{"formula": "CsSnH", "sg": "#40", "case": "strained +0.75% in shear between [010] and [100]", "xc": "GGA-PBEsol", "remark": "without LO-TO splitting", "highest phonon wavenumber at q = 0 (without LO–TO splitting) [cm-1]": 1522}
{"formula": "T′-phase lanthanum copper oxide", "case": "-2.25% equibiaxial strain in (100)", "xc": "HSE06 hybrid DFT", "remark": "without LO-TO splitting", "highest phonon wavenumber at q = 0 (without LO–TO splitting) [cm-1]": 516, "measured": "unstrained La2CuO4 (Cmce): highest zone-centre phonon = 684 cm⁻¹ (10 K, infrared reflectance with Kramers-Kronig analysis)"}
{"formula": "Ru₃Al₅", "sg": "#25", "xc": "PET-MAD-S 1.6 (machine-learned potential)", "remark": "without LO-TO splitting", "highest phonon wavenumber at q = 0 (without LO–TO splitting) [cm-1]": 416}
{"formula": "Pb3SnS4", "sg": "R-3m", "case": "at 6 GPa", "xc": "DFT-LDA", "remark": "without LO-TO splitting", "highest phonon wavenumber at q = 0 (without LO–TO splitting) [cm-1]": 259}